Computed values

Nb<sub>6</sub>O<sub>16</sub>Sr (Cm, #8) / DFT (r2SCAN) / G 74 GPa / Young's modulus 191 GPa
Mg<sub>11</sub>O<sub>21</sub>V<sub>10</sub> (C2/m, #12) / DFT (r2SCAN) / E<sub>f</sub> -2.60 eV atom⁻¹
half-Heusler RhScTe / hybrid DFT (HSE06) / calculated direct gap E<sub>g</sub>^dir 0.99 eV / calculated energy gap including spin-orbit interaction 0.91 eV
pyrochlore Ca<sub>2</sub>O<sub>7</sub>Os<sub>2</sub> / r²SCAN+U / largest atomic magnetic moment 1.33 μ_B / saturation magnetization 0.00 T / energy by which FM order is favored over the best competing order -154 meV per magnetic atom
Ge<sub>2</sub>LaPd (Cmcm, #63) / DFT (r2SCAN) / average volume per atom 21.2 Å3/atom
BiNaS<sub>2</sub> (I4<sub>1</sub>/amd, #141) / r²SCAN+rVV10 / E<sub>f</sub> -0.88 eV atom⁻¹
Fe8Sn3Se19 (P21/c), no spin / r²SCAN+rVV10 / crystal density 6.91 g/cm³ / cohesion energy 3.70 eV atom⁻¹ / density of states at the Fermi level 0.005 per eV per atom
Rb4TiO4 (C2/c) / hybrid DFT (HSE06) / average volume per atom 22.0 Å3/atom
Co<sub>2</sub>O<sub>6</sub>Te (P4<sub>2</sub>/mnm, #136), element: O, u: Co 1.0 / r²SCAN+U with 1 eV on Co / formation energy of a surface O vacancy 0.70 eV
La<sub>3</sub>O<sub>12</sub>Y<sub>5</sub> (Pm, #6) / hybrid DFT (HSE06) / calculated bandgap energy 6.36 eV
NSc<sub>3</sub>Zr (Pm-3m, #221) / DFT (r2SCAN) / magnetization M 0.00 Bohr magnetons per atom
BeSiAs2 (Pna21), (120) surface / DFT (r2SCAN) / ionization energy 5.19 eV
NbRbTe<sub>2</sub> (P6<sub>3</sub>/mmc, #194), (11-20) face / DFT (r2SCAN) / ionization energy 3.31 eV
Al<sub>5</sub>C<sub>3</sub>N (P6<sub>3</sub>/mmc, #194) / DFT (r2SCAN) / average volume per atom 11.1 Å3/atom [lab value: Al5C3N (P63mc): volume = 11.22 Å³/atom (diffraction)]
SrGa2S4 (Fddd) / HSEsol / E<sub>f</sub> -1.35 eV atom⁻¹
BeMgTe<sub>2</sub> (I-42d, #122), H at an interstitial site (H<sub>i</sub>) / r²SCAN+rVV10, against HSE06's band edges / depth of the donor charge transition level from the CBM 1.88 eV / defect acceptor level above the valence band edge 0.98 eV / depth ΔE of the deepest defect level from the closer of E<sub>c</sub> and E<sub>v</sub> 0.98 eV / ΔE<sub>form</sub>(H_i, q = +1) at the VBM 1.00 eV
HfZrO4 (P21/c) / DFT (r2SCAN) / elongation of the Wulff shape 1.2 / flatness of the Wulff polyhedron 1 / proportion of the equilibrium particle surface occupied by the dominant facet type 33 % / average surface energy of the equilibrium crystal shape 1.44 J m-2 / formation energy of a 5 nm nanoparticle -3.573 eV atom⁻¹ / particle sphericity from the Wulff construction 0.93
Au<sub>2</sub>Ba<sub>4</sub>O<sub>6</sub>W (P-3m1, #164) / DFT (r2SCAN) / calculated bandgap energy 2.52 eV
alpha-NaO<sub>3</sub>V (C2/c, #15) / DFT (PBEsol) / average volume per atom 14.1 Å3/atom [lab value: NaO3V (Cc): volume = 13.74 Å³/atom (diffraction)]
GaS<sub>15</sub>Se<sub>3</sub>TaW<sub>8</sub> (P-3m1, #164) / hybrid DFT (HSE06) / calculated direct gap E<sub>g</sub>^dir 1.58 eV
Be<sub>2</sub>MgO<sub>10</sub>Si<sub>2</sub>Y<sub>2</sub> (P2<sub>1</sub>/c, #14) / hybrid DFT (HSE06) / calculated direct gap E<sub>g</sub>^dir 6.83 eV
C<sub>8</sub>Hf<sub>4</sub>Sc<sub>6</sub>Te (P2/m, #10) / DFT (r2SCAN) / B<sub>0</sub> 113 GPa
F<sub>2</sub>O<sub>4</sub>SbTa (P3<sub>2</sub>, #145) / DFT (r2SCAN) (remark: with most of the surface rearranged) / elongation of the Wulff shape 1.02 / flatness of the Wulff polyhedron 1
H<sub>2</sub>O<sub>4</sub>Sr<sub>3</sub> (R-3m, #166) / r²SCAN+rVV10 / crystal density 4.24 g/cm³ / decomposition energy ΔE<sub>d</sub> (compound minus competing phases) 25 meV atom⁻¹ / cohesion energy 4.88 eV atom⁻¹
Cs<sub>2</sub>I<sub>6</sub>Si (Fm-3m, #225) / HSE06 with spin-orbit coupling / calculated bandgap energy 0.87 eV
AgSSbSe (Pnma, #62) / r²SCAN+D4 / average surface energy of the equilibrium crystal shape 0.35 J m-2 / proportion of the equilibrium particle surface occupied by the dominant facet type 39 % / flatness of the Wulff polyhedron 1.06 / elongation of the Wulff shape 1.05 / particle sphericity from the Wulff construction 0.92 / formation energy of a 5 nm nanoparticle -0.166 eV atom⁻¹
BiPt<sub>5</sub>Sn (I4/mmm, #139) / DFT (r2SCAN) / E<sub>f</sub> -0.29 eV atom⁻¹
Li2SiS3 (Cmc21), P on S's site / the study of a defect (r²SCAN+rVV10, along one configuration coordinate) / acceptor-related photoluminescence bandwidth (room temperature) 0.45 eV / Huang-Rhys factor of the defect 10.7
Cu<sub>3</sub>Ga<sub>2</sub>IrO<sub>6</sub> (P6<sub>3</sub>/mcm, #193) / DFT (r2SCAN) / B<sub>0</sub> 176 GPa
Bi<sub>2</sub>O<sub>5</sub> (C2/c, #15), (001) face / DFT (r2SCAN) / surface energy γ 0.55 J m-2
BeSiY<sub>2</sub> (Amm2, #38) / DFT (r2SCAN) / average energy of a set of vacancies 2.26 eV
I<sub>3</sub>InSn (Pnma, #62) / hybrid DFT (HSE06) / calculated direct gap E<sub>g</sub>^dir 2.38 eV / calculated energy gap including spin-orbit interaction 2.20 eV